When Sn2Ge7Si2 (P4_2/ncm) is calculated with HSEsol, the volume per atom is 24.0 A^3/atom. When BeIr4Fe2Mg (I4_1/amd) is calculated with r2SCAN, the volume per atom is 13.1 A^3/atom. When Ta4S9 (Pmma) is calculated with r2SCAN+rVV10, the volume per atom is 19.9 A^3/atom. When Pt6Cs3Ge4Si2 (Fmmm) is calculated with r2SCAN, the volume per atom is 26.1 A^3/atom. We ran r2SCAN+rVV10 on GaNbSi (Fdd2) and found that its volume per atom is 15.4 A^3/atom. When Al3Pd2Sm (P6/mmm) is calculated with r2SCAN, the volume per atom is 17.8 A^3/atom. In the lab, it shows a volume of 17.76 Å³/atom (diffraction). When Sn2AuPd5 (Immm) is calculated with r2SCAN, the volume per atom is 16.5 A^3/atom. We ran r2SCANh on ZnSrO2 (Pnma) and found that its volume per atom is 13.7 A^3/atom. Measurements on ZnSrO2 (Pnma) find a volume of 13.90 Å³/atom (diffraction). When LiZn4AlSi6S6 (Cmc21) is calculated with r2SCAN+rVV10, the volume per atom is 19.7 A^3/atom. We ran r2SCAN+D4 on HgSbAs (R3m) and found that its volume per atom is 29.9 A^3/atom. We ran r2SCAN+rVV10 on B4As4S7 (P-1) and found that its volume per atom is 20.1 A^3/atom. When InTc3Lu2 (P6_3/mmc) is calculated with r2SCAN, the volume per atom is 18.8 A^3/atom. We ran r2SCAN+rVV10 on Sm(HSeO3)(SeO3)·2H2O (P212121) and found that its volume per atom is 11.8 A^3/atom. Measurements on it find a volume of 12.03 Å³/atom (293 K, diffraction). We ran r2SCAN on Sc3Sb2N2 (P-3m1) and found that its volume per atom is 18.6 A^3/atom. When TiRe2O6 (Pbcn) is calculated with r2SCAN+U, the volume per atom is 10.4 A^3/atom. We ran r2SCAN+rVV10 on Ga3InSb2As2 (P2_1) and found that its volume per atom is 26.7 A^3/atom. We ran r2SCAN+rVV10 on Bi2Ge3Te6 (R-3m) and found that its volume per atom is 30.2 A^3/atom. In the lab, Bi2Ge3Te6 (R3m) shows a volume of 28.37 Å³/atom (diffraction). When TiCu2O3 (Fd-3m) is calculated with HSE06, the volume per atom is 12.8 A^3/atom. When GaIr2 (Pm) is calculated with r2SCAN, the volume per atom is 14.1 A^3/atom. When CuNi2La2 (Cmcm) is calculated with r2SCAN, the volume per atom is 21.1 A^3/atom. When Ga2BeNi5B2 (P4/mbm) is calculated with r2SCAN, the volume per atom is 9.8 A^3/atom. When SnCl4·3H2O (P2_1/c) is calculated with r2SCAN+rVV10, the volume per atom is 14.3 A^3/atom. In the lab, SnCl4·3H2O (P21/c) shows a volume of 14.96 Å³/atom (150 K, diffraction). When Bi2OSe2 (P4/nmm) is calculated with r2SCAN+D4, the volume per atom is 24.0 A^3/atom. When W4VGe3 (I4/mcm) is calculated with r2SCAN, the volume per atom is 14.7 A^3/atom. When GaBa3N3 (P6_3/m) is calculated with r2SCAN+rVV10, the volume per atom is 22.4 A^3/atom. We ran r2SCAN on Au2MoB4 (P-3m1) and found that its volume per atom is 11.1 A^3/atom. We ran r2SCAN on CaNbF6 (R-3m) and found that its volume per atom is 18.9 A^3/atom. We ran r2SCAN on BiYO4 (I4_1/amd) and found that its volume per atom is 15.6 A^3/atom. We ran r2SCAN on Zr6N7Te2 (P-3m1) and found that its volume per atom is 15.5 A^3/atom. When Y6Mg23H (Fm-3m) is calculated with r2SCAN, the volume per atom is 23.8 A^3/atom. We ran r2SCAN on Ta2SiC (P63/mmc) and found that its volume per atom is 13.7 A^3/atom. We ran r2SCAN+rVV10 on SnMg2S4 (Cmmm) and found that its volume per atom is 20.1 A^3/atom.